Computed values

tetragonal In2Cu9Ge (P4/mmm) / MACE-MPA-0 (machine-learned potential) / heat of formation 0.02 eV atom⁻¹
Ir2PdSi2 (P4/mbm) / PET-OMat-S (machine-learned potential) / volume per atom 14.0 A^3/atom
trigonal Zr3HfS6Se2 (P3m1) / HSE06 (remark: doubtful: it includes the strain energy of another functional's geometry) / heat of formation -1.68 eV atom⁻¹
CdTiO3 (Pnma), -0.8% uniaxial strain along [001] / r2SCAN / m_h* (harmonic average over directions) 4.728 mₑ / median optical transition energy E_med 5.548 eV / strain energy per atom 0.607 meV atom⁻¹ / tension-positive uniaxial stress -2.022 GPa
cubic Cu3Ti (Pm-3m) / PBEsol / net spin moment 0.26 μB/atom
NdZnAl (P-62m) / r2SCAN / calculated band gap 0.00 eV
Sn2S3Te (P3m1), +3% uniaxial strain along [1-100] / LDA (VWN) / calculated band gap 0.00 eV
monoclinic carbon (C2/m), under uniaxial strain of +0.5% in the [100] direction / HSE06 / calculated band gap 4.86 eV; vs experimental value: unstrained C (diamond, Fd-3m): band gap 5.45 eV (298 K)
AgHg2InSe2S2 (P1) / r2SCAN / density ρ 6.499 g/cm^3 / average nearest-neighbor distance ⟨d_NN⟩ 2.546 angstrom / unit-cell edge length a 7.293 angstrom / cell length b 7.320 angstrom / cell length c 8.539 angstrom
monoclinic NbInS3 (P2_1/m), (100) plane strained biaxially by +1%, remaining dimensions unchanged / HSE06+D3(BJ) / calculated band gap 0.00 eV
trigonal MnV2S4Se2 (P3m1) / r²SCAN+rVV10 (remark: doubtful) / volume per atom 19.1 A^3/atom
tetragonal Mg5Ba2Si3 (P4mm) / WC / calculated band gap 0.00 eV
triclinic W2Sc2BC2 (P1) / HSE06 / electronic density of states near the Fermi level (within about 0.4 eV) 0.320 states/eV per atom
tetragonal InRh2Pu2 (P4/mbm), under uniaxial strain of +1.6% in the [100] direction / PET-OMat-S (machine-learned potential) / volume per atom 21.1 A^3/atom
monoclinic Ta2Se5 (C2/c) / MACE-MPA-0 (machine-learned potential) / volume per atom 25.5 A^3/atom
LaSH (P-6m2) / TASK / electron effective mass m* 0.45 mₑ
triclinic Al4TeSeS2 (P1) / rev-vdW-DF2 / volume per atom 25.4 A^3/atom
YPt3Ge (P4mm) / MACE-MPA-0 (machine-learned potential) / volume per atom 18.7 A^3/atom
Na2LiFeH6 (P-3m1), spins up-up-down / PBEsol / net spin moment 0.03 μB/atom
MnNi7 (Im-3m) / HSE06 (remark: doubtful) / heat of formation -0.03 eV atom⁻¹
orthorhombic NiPt2Mn3Fe2 (Pmm2) / r2SCAN / density ρ 11.04 g/cm^3 / average nearest-neighbor distance ⟨d_NN⟩ 2.535 angstrom / unit-cell edge length a 2.967 angstrom / cell length b 5.944 angstrom / cell length c 6.186 angstrom / average of the 13 shortest interatomic distances from the Mn site 2.759 angstrom
orthorhombic NiCo3Hf2Si4 (C222) / WC / electronic density of states near the Fermi level (within about 0.2 eV) 0.610 states/eV per atom
monoclinic copper zinc silicon sulfide (Pc), under biaxial strain of -4.5% in the (001) plane / HSE06 / calculated band gap 2.97 eV; vs experimental value: unstrained Cu2ZnSiS4 (wurtz-stannite, Pmn21): band gap 3.1 eV (indirect, E parallel to c, extrapolated to 0 K)
C34H28N4 (C2/m), at 6 GPa / MACE-MPA-0+D3(BJ) (machine-learned potential) / lowest Γ-point phonon frequency excluding acoustic modes (imaginary reported as negative) 20.50 cm^-1
tetragonal ordered Hg0.25Zn0.75Se (I-42m) / PET-MAD-S 1.6 (machine-learned potential) / Voigt–Reuss–Hill shear modulus 24.83 GPa / E_VRH 65.06 GPa / elastic stiffness coefficient c11 78.23 GPa / elastic stiffness coefficient c12 46.60 GPa / elastic stiffness coefficient c13 46.70 GPa / elastic stiffness coefficient c33 77.39 GPa
PbS2 (Pnma) / v2-sregTM / calculated lowest direct bandgap 0.658 eV
Pt2CoPdNi4Si4 (Pmm2) / PET-OMAD-S (machine-learned potential) / volume per atom 12.1 A^3/atom
rhombohedral Rh4FeSi2 (R-3m) / BLYP / electronic density of states near the Fermi level (within about 0.2 eV) 0.329 states/eV per atom / DOS spin polarization near E_F 5.49 % / max. atomic spin moment m_s 2.974 Bohr magnetons
orthorhombic CuNpCsS3 (Cmcm), under uniaxial strain of +1% in the [010] direction / CHGNet 0.3.0 (machine-learned potential) / volume per atom 26.3 A^3/atom; vs experimental value: unstrained CuNpCsS3 (Cmcm): volume 25.55 Å³/atom (100 K, diffraction)
tetragonal iridium disulfide (P4_2/mnm) / MACE-MPA-0 (machine-learned potential) / volume per atom 17.7 A^3/atom; vs experimental value: IrS2 (Pnma): volume 16.54 Å³/atom (diffraction)
Pb2CdSnSe4 (Cmmm) / PBEsol / heat of formation -0.46 eV atom⁻¹
monoclinic HgIrTe4 (P2/m) / rev-vdW-DF2 / electronic density of states near the Fermi level (within about 0.2 eV) 0.472 states/eV per atom